| compound | space group | system | functional | remark | result | lab value |
|---|---|---|---|---|---|---|
| BaIn2O4 | I41/amd | P_{O}, 1/16 substitution | DD-r²SCANH | doubtful | calculated widest band gap in the vicinity of the Fermi level 1.864 eV | undoped BaIn2O4 (monoclinic, P21/c): band gap = 2.8 eV (powder, diffuse reflectance) |
| (001)-oriented LiScSi2O6 pyroxene surface | C2/c | 5.0 Å thick film | hybrid DFT (HSE06) | - | calculated band gap 4.76 eV | - |
| CoNiZn2 | Fm-3m | Pd_{Ni}, 1/8 substitution | MACE-MPA-0 (machine-learned potential) | - | substitution energy E_sub -0.41 eV | - |
| Sc3Pt2Al | C2/m | Ga_{Al}, 1/6 substitution | PET-MAD-S 1.6 (machine-learned potential) | - | substitution energy E_sub -0.23 eV | - |
| RbGeF2Cl | P21/m | Te_{Cl}, 1/6 substitution | hybrid DFT (HSE06) | doubtful: it includes the strain energy of another functional's geometry | substitution energy E_sub 3.02 eV | - |
| Y6Ag4AlGa | I4/mmm | - | r²SCAN+rVV10 | - | calculated band gap 0.00 eV | - |
| MnB4 | Pnnm | - | hybrid DFT (HSE06) | - | near-Fermi-level density of states (DOS, window half-width ≈ 0.2 eV) 0.055 states/eV per atom; DOS spin polarization near EF -21.06 %; maximum site-projected spin moment 0.795 μ_B | - |
| Sc3NiGa3Si2 | P31m | neutral Ga vacancy, 27-atom cell, from the pure elements | PET-OMat-S (machine-learned potential) | - | energy of formation 1.36 eV | - |
| CaSn2Te3 | P-3m1 | (11-20) surface, 6.7 Å film | hybrid DFT (HSE06) | - | calculated minimum direct energy gap 0.664 eV | - |
| AA-stacked graphite (C) | - | N_{C}, 1/36 substitution | DFT (LDA) | doubtful: it includes the strain energy of another functional's geometry | substitution energy E_sub 0.26 eV | - |
| (001)-oriented InGa2AlSe6 surface | C2/c | 6.5 Å thick film | hybrid DFT (HSE06) | - | calculated band gap 2.41 eV | - |
| ScSbSe2Te | Cm | free-standing 2D crystal, 2 layers thick | mBEEF | - | calculated band gap 0.25 eV | - |